When w-boron nitride in P63mc (at 2 GPa) is calculated with PBE, the calculated energy gap is 5.3 eV. In experiments on BN (hexagonal, P63/mmc) at ambient pressure, the band gap is 5.9 eV (direct).
When MgZnSe2 in P63mc (+3.6% biaxial strain in the (0001) plane) is calculated with PET-MAD-S 1.6 (machine-learned potential), the strain energy per atom is 18.71 meV atom⁻¹ and the average in-plane normal stress (+ tensile, − compressive) is 3.235 GPa.
We ran PBEsol on trihafnium tetranitride (Hf3N4) in I-43d and found that its atomic volume is 15 Å³ per atom.
We ran PBE+D3(BJ) on gray elemental selenium (remark: doubtful: it relaxed to a cell whose proportions differ from the given one's by over 8%) and found that its atomic volume is 24 Å³ per atom. When it is measured, the volume is 27.26 Å³/atom (diffraction).
We ran vdW-DF-cx on CaPbTi2O6 in P4/mmm and found that its calculated min. direct gap is 2.080 eV.
When Ir3AuAlB7 in Pm is calculated with rSCAN, the DOS within ~0.4 eV of EF is 0.241 states/eV per atom.
We ran PBE on a freestanding sheet of tin(II) oxide (SnO) and found that its valence band maximum below the vacuum level is 5.4 eV.
We ran PET-MAD-S 1.6 (machine-learned potential) on Si5C3Ge2 in I-4m2 (+1.2% uniaxial strain along [001]) and found that its atomic volume is 14 Å³ per atom.
We ran r2SCAN on HfZrCSe in R3m (remark: doubtful: the smearing may have much effect on the result) and found that its total density of states (TDOS) at EF is 0.245 states/eV per atom.
When CrW3C2N2 in Fmm2 (-1.2% biaxial strain in the (001) plane) is calculated with PBE, the DOS within ~0.2 eV of EF is 0.384 states/eV per atom, the strain energy per atom is 7.936 meV atom⁻¹ and the average in-plane normal stress (+ tensile, − compressive) is -11.08 GPa.
When ReTe2 in P-3m1 is calculated with SevenNet-0 (machine-learned potential) (remark: doubtful: it includes the strain energy of another functional's geometry), the ΔEf is 0.0 eV per atom.
We ran PBEsol on InCuO in Cmme and found that its a-axis lattice constant is 5.944 Å, its cell length b is 8.503 Å, its c-axis lattice parameter is 4.042 Å, its crystallographic density Dx is 6.320 g cm⁻³ and its ⟨dNN⟩ is 1.992 Å.
When La2ScInO6 in Fm-3m is calculated with LAK, the atomic volume is 14 Å³ per atom.
We ran PBE on zinc-blende SiGe and found that its total energy with respect to the I-4m2 structure is -296.4 meV atom⁻¹.
We ran PBEsol on Sn2TiTaO6 in Pmm2 (+2% biaxial strain in the (001) plane) and found that its calculated energy gap is 0.0 eV.
When GeS in R3m (-4.5% biaxial strain in the (0001) plane) is calculated with PBEsol (remark: doubtful), the c-axis lattice parameter is 9.939 Å and the d_max from S to its first coordination shell is 2.815 Å.